PBEsol predicts that ScHf3Zr2 in P-62m has a lowest optical phonon at the zone centre (negative if imaginary) of 94.68 cm⁻¹, a resistivity from phonons at 300 K (in the basal plane) of 36.65 μΩ cm, a resistivity from phonons at 300 K (along c) of 46.30 μΩ cm, an electron-phonon coupling constant λ of 0.347 and an electrons' mean free path at 300 K of 5.582 nm.

In experiments on MgZn2O3 (alloy, P63mc), the band gap is 3.99 eV (film, optical transmission). HSE06 predicts that MgZn2O3 in I4/mmm (under biaxial strain of +0.75% in the (001) plane) has a computed band gap of 3.34 eV.